Zn3Ta2O8 (C2/c), Ge substituting for Zn (site 1 of 2), 1 in 6 by AM05 (remark: doubtful: it includes the strain energy of another functional's geometry) -> substitution energy 1.60 eV
As2LaSb4Y5 (P1) by r2SCAN -> DOS within ~0.4 eV of E_F 0.119 states/eV per atom, ΔH_mix relative to LaY5Sb6 (C2/m) and LaY5As6 (C2/m) 26.92 meV/atom
intermetallic Ir8Rh2Co (C2/m) by r2SCAN+rVV10 -> net magnetization 0.19 Bohr magnetons per atom
intermetallic Ca5Ag (P4/mmm), (110) surface, 10.6 Å thin film by PBEsol -> E_surf 0.55 J/m²
ZrMoSi (zirconium molybdenum silicide) (Pnma), (001) surface, 4.1 Å thin film by r2SCAN -> DOS within ~0.2 eV of E_F 1.008 states/eV per atom
La3ZrO (lanthanum zirconium oxide) (Pm-3m), neutral vacancy on the zirconium sublattice (VZr), 40 atoms/cell by PBEsol -> DOS within ~0.4 eV of E_F 0.999 states/eV per atom
Ta3AsP2 (P-6m2), S substituting for P, 1 in 8 by r2SCAN -> substitution energy -0.17 eV
intermetallic RuIr4 (R-3m), (10-11) surface, 9.3 Å thin film by r2SCAN -> DOS within ~0.2 eV of E_F 1.102 states/eV per atom
intermetallic TiRh4Zn2Al (P4/mmm), neutral vacancy on the titanium sublattice (VTi), 32 atoms/cell by r2SCAN -> DOS within ~0.4 eV of E_F 0.370 states/eV per atom
TaNbO5 (tantalum niobium oxide) (P21/m), (010) surface, 3.8 Å thin film by r2SCAN -> E_vac − E_CBM 3.88 eV
intermetallic Ta5W3 (P4/mmm), (110) surface, 4.6 Å thin film by HSE06 -> calculated VBM–CBM gap 0.00 eV
Sr3Al2SnO9 (strontium aluminum tin oxide) (P-3m1) by SevenNet-0 (machine-learned potential) -> G_H 59.44 GPa, aggregate Young's modulus Y (VRH) 157.3 GPa, elastic stiffness coefficient c11 226.3 GPa, elastic stiffness coefficient c12 107.7 GPa, elastic stiffness coefficient c13 111.1 GPa, elastic stiffness coefficient c33 224.7 GPa
La3Ni2Ge2 (Immm) by PBEsol -> mean atomic volume 22.8 Å^3/atom
intermetallic MnFe2Ni3 (P4/nmm), (101) surface, 9.9 Å thin film by PBEsol -> mean nearest-neighbour distance 2.427 Å, z_max − z_min of the slab's atomic positions 9.289 Å, closest atom–atom distance 2.354 Å
MgZn3W4O16 (magnesium zinc tungsten oxide) (P2), neutral vacancy on the oxygen sublattice (VO) (site 1 of 8), 24 atoms/cell by LDA (remark: doubtful: the moment doesn't fit the electron count, so bands are partly filled on this k-mesh) -> calculated largest spacing between adjacent energy levels near the Fermi level 2.241 eV, calculated gap between the highest occupied and lowest unoccupied levels 0.000 eV
BIn3NP3 (Cm) by r2SCAN -> heat of formation -0.18 eV atom⁻¹
BaNiO2 (barium nickel oxide) (Cmcm), rhodium dopant on a nickel site (RhNi), 1 out of 8 by LC-ωPBE -> calculated largest spacing between adjacent energy levels near the Fermi level 7.137 eV, calculated gap between the highest occupied and lowest unoccupied levels 7.137 eV, cell spin magnetic moment 1 μ_B, maximum local spin moment 0.637 μ_B
intermetallic CaPb (P4/mmm), (110) surface, 20.1 Å thin film by HSE06 (remark: doubtful: it includes the strain energy of another functional's geometry) -> E_surf 0.49 J/m²
palladium(II) selenide (P42/m), hafnium dopant on a palladium site (HfPd) (site 1 of 3), 1 out of 16 by r2SCAN -> DOS within ~0.4 eV of E_F 0.224 states/eV per atom
ScInS2 (scandium indium sulfide) (P63/mmc), phosphorus dopant on a sulfur site (PS), 1 out of 16 by AM05 (remark: doubtful: it includes the strain energy of another functional's geometry) -> substitution energy 2.39 eV
intermetallic WCoPt (Imm2), (010) surface, 9.2 Å thin film by r2SCAN -> work function Φ 4.78 eV
Fe5Co3B8 (iron cobalt boride) (Cm) by r2SCAN -> length of lattice vector a 10.77 Å, b 5.890 Å, lattice parameter c 3.968 Å
beta-magnesium molybdate by DSH -> calculated largest spacing between adjacent energy levels near the Fermi level 7.338 eV, calculated gap between the highest occupied and lowest unoccupied levels 7.338 eV; vs experiment: band gap = 4.97 eV (single crystal, optical absorption edge)
intermetallic In6GaBi (P4/mmm), mercury dopant on an indium site (HgIn) (next to 4 Ga and 8 In), 1 out of 24 by r2SCAN (remark: doubtful) -> DOS within ~0.4 eV of E_F 0.413 states/eV per atom
PbSn2HgSe4 (lead tin mercury selenide) (P2/m) by PBEsol -> DOS within ~0.4 eV of E_F 0.311 states/eV per atom
intermetallic Ti2Ag (I4/mmm), tungsten dopant on a silver site (WAg), 1 out of 9 by OFR2 -> DOS within ~0.4 eV of E_F 0.711 states/eV per atom
intermetallic RuCo4Ni3 (Pmm2) by r2SCAN (remark: doubtful) -> G_H 87.28 GPa, aggregate Young's modulus Y (VRH) 230.9 GPa, Poisson's ratio (Voigt–Reuss–Hill average) 0.323, longitudinal sound velocity v_l (polycrystalline) 5.910 km s⁻¹, S-wave velocity of the polycrystalline material 3.023 km s⁻¹, θ_D from elastic constants 451.4 K
CuRhF6 (copper rhodium fluoride) (P-31c), oxygen dopant on a fluorine site (OF), x_O = 8.33% by r2SCAN (remark: doubtful: the cells may be in different spin or electronic states, so their differences needn't come from the stated change) -> cell spin magnetic moment 3 μ_B, maximum local spin moment 0.881 μ_B
Co2PtNi (I4/mmm), neutral Pt-on-Co antisite, 36-atom cell by r2SCAN+rVV10 -> DOS within ~0.4 eV of E_F 0.800 states/eV per atom, spin polarization ratio near the Fermi energy -64.32 %, cell spin magnetic moment 44.07 μ_B, maximum local spin moment 2.094 μ_B
Sc4Ru3Si (scandium ruthenium silicide), slab model of the (110) surface, thickness: approx. 9 Å, indexing: ordered cell, substitution: Ni for outermost Ru by PBEsol -> mean nearest-neighbour distance 2.603 Å, thickness between the outermost atoms 7.505 Å, separation between a replacement atom and the closest atom in the rest of the thin film 2.478 Å
RbGaF3 (rubidium gallium fluoride) (P-1) by r2SCAN+D3(BJ)-ATM+SOC -> mean atomic volume 18.5 Å^3/atom
ordered InSe0.75S0.25 (P-3m1), neutral vacancy on the sulfur sublattice (VS), 48-atom host supercell, chemical potentials taken from the elemental phases by r2SCAN+D3(BJ) -> ΔE_f 2.96 eV